WCl₄ (C2/m) by HSE06 -> cell volume per atom 28.6 Å³ per atom
paraelectric CsH₂PO₄ by optB88-vdW -> elastic stiffness c33 42.0 GPa, elastic stiffness c44 10.1 GPa, elastic stiffness c66 10.6 GPa
hexagonal P₄O₁₀ (R3c) by MACE-MPA-0 (a learned potential that was trained on PBE), at its own relaxed structure and not DFT's -> enthalpy of formation -1.89 eV/atom; vs experiment: formation enthalpy = -3009.9 kJ/mol (H (hexagonal))
L12 Ni₃Al by PBE+D3 -> cell volume per atom 10.9 Å³ per atom
Cs₂HgCl₄ (Pnma) by LDA -> cell volume per atom 31.8 Å³ per atom; vs experiment: volume = 35.14 Å³/atom (diffraction)
RbCoF3 (Pm-3m) by r2SCAN+U -> enthalpy of formation -2.68 eV/atom
bixbyite Y₂O₃ by r2SCANh -> θD 496 K; vs experiment: Debye temperature = 460 K (approximate)
TeCl₄ (C2/c) by MS2 -> cell volume per atom 33.8 Å³ per atom; vs experiment: volume = 29.59 Å³/atom (173 K, diffraction)
CsSnI3 (Pnma) by PBE+D3 (remark: it relaxed far from the starting structure) -> enthalpy of formation -0.96 eV/atom
ZnCo₂O₄ (Fd3̄m) by r2SCAN -> E_coh 4.65 eV/atom
rhombohedral CrBr₃ by r2SCAN-L (remark: in its own antiferromagnetic order) -> net magnetic moment μ 0.00 μ_B/atom; vs experiment: saturation moment per atom = 0.75 μB
MnB₄ (P2₁/c) by PBE+D3 -> elastic stiffness c33 559 GPa, elastic stiffness c44 250 GPa, elastic stiffness c66 247 GPa
Ba₂YGaTe₅ (Cmc2₁), r2SCAN+rVV10 optimized structure by r2SCAN+rVV10 with independent particles and HSE06's gap, where absorption reaches 1 per μm -> calculated optical band gap energy 1.23 eV; vs experiment: band gap = 1.08 eV (powder, diffuse reflectance)
GdFeO3-type BaZrS₃ by vdW-DF3-opt2 -> calculated Eg^dir 1.00 eV; vs experiment: band gap = 1.85 eV (distorted perovskite, ceramic, optical measurement)
alpha-PbAlO(BO₃) by PBE+D3 -> cell length a 6.899 Å, b-axis length 5.777 Å, lattice constant c 8.163 Å; vs experiment: a = 6.921, b = 5.713, c = 8.021 Å (295 K, powder neutron diffraction, on the paper's own axes)
half-Heusler LiCdP (F-43m) by r2SCAN0 -> calculated band gap Eg 2.32 eV; vs experiment: band gap = 1.3 eV (half-Heusler)